First-principles data

GW (G0W0@HSE06) predicts that Na$_{2}$PbCdCl$_{6}$ [#146] (uniaxial ε_[1$\bar{1}$00] = +1.5%, ε$_{⊥}$ = 0) has a calculated bandgap of 5.8 eV.
HSE06+D3 gives 4H-tin(IV) sulfide [#186] ([1$\bar{1}$00], [11$\bar{2}$0] shear strain component = +1.5%) a calculated bandgap of 2.2 eV. As measured, unstrained SnS2 (4-layer polytype, P63mc) has a band gap of 2.22 eV (optical absorption).
GGA-PBEsol predicts that LiFePb$_{2}$O$_{6}$ [#146] has a calculated bandgap of 0.0 eV.
HSE06 gives SrRuIrSi$_{2}$ [#119] a calculated bandgap of 0.0 eV.
rev-vdW-DF2 predicts that GaAl$_{4}$P$_{2}$As$_{3}$ [#119] (uniaxial strain ε = -0.75% along [110]) has a calculated bandgap of 1.4 eV.
DD-RSH-CAM predicts that Mg$_{3}$Zn$_{3}$S$_{2}$TeSe$_{3}$ [#8] has a calculated bandgap of 2.9 eV.
HSE06 predicts that Ta$_{2}$AlW$_{6}$Ti$_{3}$ [#44] has a calculated bandgap of 0.0 eV.
HSE06 predicts that WPd3 [P63/mmc] has a calculated bandgap of 0.0 eV.
r²SCAN gives CdZn$_{2}$HgSTe$_{3}$ [#38] a calculated bandgap of 0.5 eV.
HSE06 predicts that Pb$_{4}$At$_{5}$I$_{3}$ [#8] has a calculated bandgap of 2.4 eV.
M06-SX predicts that tetragonal hafnium dioxide (external pressure of 2.5 GPa) has a calculated bandgap of 6.8 eV. Experimentally, HfO2 (P21/c) at ambient pressure has a band gap of 5.9 eV.
r²SCAN predicts that GaAl$_{3}$N$_{4}$ [#215] (+1.5% (111) biaxial strain, out-of-plane dimension fixed) has a calculated bandgap of 3.8 eV. Measurements on Al0.75Ga0.25N (alloy, wurtzite, P63mc) find a band gap of 5.25 eV (film, 300 K, deep-UV photoluminescence).
HISS predicts that PtRuCuAl [#131] (lattice parameters set to PtAgCuAl values) has a calculated bandgap of 0.0 eV.
HSE06 predicts that TaCuGe [#194] (lattice parameters set to ZrCuGe values) has a calculated bandgap of 0.0 eV.
DSH predicts that silver metaborate (AgBO$_{2}$) [#122] has a calculated bandgap of 4.1 eV.
HSE06 gives Cs$_{2}$Rb$_{3}$AgO$_{2}$Te [#25] a calculated bandgap of 2.3 eV.
DD-PBE0 gives Rb$_{2}$PtH$_{4}$ [#139] (lattice parameters set to K$_{2}$PtH$_{4}$ values) a calculated bandgap of 5.1 eV.
RS-DDH predicts that BaZrN$_{2}$ [#122] has a calculated bandgap of 3.3 eV. Measurements on BaZrN2 (P4/nmm) find a band gap of 1.97 eV (polycrystal, optical absorption edge).
HSE06 predicts that HfTaNi$_{4}$Si$_{4}$ [#65] (external pressure of 5 GPa) has a calculated bandgap of 0.0 eV.
LDA gives BaMg$_{2}$Cu$_{2}$ [#139] (uniaxial strain ε = -1.5% along [001]) a calculated bandgap of 0.0 eV.
r2SCAN+D3(BJ)+SOC gives Cd$_{3}$In$_{2}$GaAs$_{3}$S$_{3}$ [#8] a calculated bandgap of 0.6 eV.
HSE06 predicts that Ba$_{2}$ZrSnO$_{6}$ [#225] has a calculated bandgap of 5.9 eV. In experiments on BaZr0.5Sn0.5O3 (alloy, Pm-3m), the band gap is 4.2 eV (UV-vis diffuse reflectance at room temperature).
HSE06 gives LaPdAs2 [R-3m] a calculated bandgap of 0.0 eV.
HSE06 predicts that LuInV$_{2}$O$_{8}$ [#82] has a calculated bandgap of 3.7 eV.